Simulation summary

Experiment gives V2O5 (Pmmn) a smallest direct gap of 2.3 eV (powder, diffuse reflectance). orthorhombic V2O5 in Pmmn, no. 59 was studied in r2SCAN+U+rVV10, where its calculated Eg^dir equals 2.47 eV.
Al2ZnGeSb4 in P2221, no. 17 was studied in r2SCAN+rVV10, where its calculated energy band gap equals 0.32 eV.